Simulation summary

| Formula | Space group | System | Theory | Remark | Result | experiment |
|---|---|---|---|---|---|---|
| TaTiWMo | F-43m | - | PET-OMat-S (machine-learned potential) | without LO-TO splitting | highest-frequency Γ mode without LO–TO splitting 251 cm⁻¹ | - |
| Sr5AsP7 | Cm, #8 | - | PBEsol | - | lowest ω_opt(Γ) (< 0 if imaginary) 57.86 cm⁻¹ | - |
| LiAgInCl3 | Imm2, #44 | - | r2SCAN | - | volume 24 Å³/atom | - |
| SrBi2O4 | R-3m, #166 | ε_[11-20] = +4.5%, uniaxial | PBEsol+D3(BJ) | - | strain energy 4.122 meV per atom; uniaxial stress (tension positive) 1.540 GPa | - |
| AlAs | - | [001]–[110] shear strain: +4.5% | MS2 | - | strain energy 8.359 meV per atom; shear stress σs 2.596 GPa | - |
| MgHg2S3 | Cc, #9 | - | PBEsol | - | theoretical direct band gap 0.614 eV | - |
| Pb2SrS3 | P-3m1, #164 | - | r2SCAN | - | enthalpy of formation -1.3 eV per atom | - |
| BaMgNa2V2O8 | P-3 | - | PBEsol | - | volume 13 Å³/atom | - |
| HgPbS2 | P-4m2 | - | HSE06 | - | theoretical energy band gap 1.2 eV | - |
| Fr4AuBr3 | Cmmm, #65 | - | MS0 | - | volume 51 Å³/atom | - |
| BeCdHgSe3 | Cm, #8 | - | PBEsol | without LO-TO splitting | highest-frequency Γ mode without LO–TO splitting 486 cm⁻¹ | - |
| K2CdCl4 | C2/m, #12 | - | PBEsol | - | elastic Debye temperature θD 195.3 K | - |
| Mg2AlSn | I4/mmm, #139 | - | r2SCAN | - | DOS near EF (about ±0.2 eV) 0.356 states/eV per atom; mean Fermi velocity ⟨vF⟩ 12.79 10⁵ m/s; directionally averaged bare plasma frequency 8.787 eV; basal-plane Drude plasma energy ħω_p 9.190 eV; ħω_p,c 7.920 eV; ρ0λ averaged over transport directions 8.564 10⁻¹⁶ Ω m² | - |
| ZrTi2N | Cmmm | - | r2SCAN+rVV10+SOC | - | DOS near EF (about ±0.2 eV) 0.415 states/eV per atom; mean Fermi velocity ⟨vF⟩ 3.812 10⁵ m/s | - |
| Sn3GeS8 | P1 | - | DD-PBE0 | - | theoretical energy band gap 3.2 eV | - |
| Li3PS3 | R3m, #160 | - | HSE06 | - | theoretical energy band gap 3.3 eV | - |
| Hf3ZrO8 | P-43m, #215 | - | DD-r2SCANH | - | theoretical energy band gap 6.5 eV | - |
| MoRu4Al3 | P4/mmm, #123 | - | HISS | - | DOS near EF (about ±0.2 eV) 0.216 states/eV per atom | - |
| KOsF6 | R-3m, #166 | - | HSE12 | doubtful | electron effective mass m* 5.92 m₀ | - |
| YNiAs | P6_3/mmc, #194 | - | PET-OMat-S (machine-learned potential) | - | volume 18 Å³/atom | - |
| LiO | C2/m, #12 | - | LDA | - | theoretical energy band gap 2.5 eV | LiO (P63/mmc): optical gap 3.0 eV (powder, 295 K, UV/Vis diffuse reflectance) |
| Mn2FeC6As6 | P-31m, #162 | - | mBEEF | - | maximum atom-resolved spin moment 4.231 Bohr magnetons | - |
| CsNaZnS2 | C2/c, #15 | - | r2SCAN | - | directional harmonic mean hole mass ⟨1/mh*⟩⁻¹ 0.906 m₀ | - |
| Y2Rh3Ge | R-3m | - | r2SCAN+SOC | - | theoretical energy band gap 0.0 eV | - |
| In4AlAs5 | Imm2, #44 | - | r2SCAN | - | electron effective mass m* 0.04 m₀ | - |
| Ba3CoO6 | C2/m | - | optPBE-vdW | - | enthalpy of formation -2.1 eV per atom | - |
| AlB2-type TiB2 | P6/mmm, #191 | - | HSE06 | doubtful: it includes the strain energy of another functional's geometry | enthalpy of formation -1.2 eV per atom | formation enthalpy -294.1 kJ/mol (298 K, calorimetry) |
| Ag2In | C2/c, #15 | - | HISS | - | DOS near EF (about ±0.2 eV) 0.251 states/eV per atom | - |
| Tl2AsBi | I-42d, #122 | - | LDA | - | DOS near EF (about ±0.2 eV) 0.151 states/eV per atom | - |
| AgIn5Se8 | P-42m, #111 | - | r2SCAN | - | enthalpy of formation -0.6 eV per atom | - |
| TiZrIn | I4mm, #107 | in the ScZrIn lattice | r2SCAN+SOC | - | theoretical energy band gap 0.0 eV | - |
| Ca2ZnTe2S | Immm, #71 | - | HSE06 | - | theoretical direct band gap 2.300 eV | - |